Calculated properties

vacancy-ordered double perovskite cesium zirconium bromide by HSE => theoretical energy band gap 3.9 eV; vs expt.: Cs2ZrBr6 (Fm-3m): optical gap 3.76 eV (nanostructure, UV-visible absorption onset)
BeIn₂S₄ (space group I4̄2m) by DD-RSH-CAM with spin-orbit coupling => theoretical energy band gap 3.3 eV
vacancy-ordered double perovskite cesium hafnium chloride by HSE => theoretical energy band gap 5.5 eV; vs expt.: optical gap 5.6 eV (powder, photoluminescence excitation maximum of the intrinsic 375 nm emission)
vacancy-ordered double perovskite rubidium hexabromotitanate(IV), start: r²SCAN by GW (G₀W₀@r²SCAN) => theoretical energy band gap 3.5 eV
Ca2SbI (space group R-3m) by HSE => theoretical energy band gap 1.7 eV
MgIn₂S₄ (magnesium indium sulfide) (space group I4̄2m) by DD-RSH-CAM with spin-orbit coupling => theoretical energy band gap 3.4 eV
BaCu2Ge2 (space group I4/mmm) by r²SCAN => theoretical energy band gap 0.0 eV
vacancy-ordered double perovskite cesium hafnium bromide by HSE => theoretical energy band gap 4.4 eV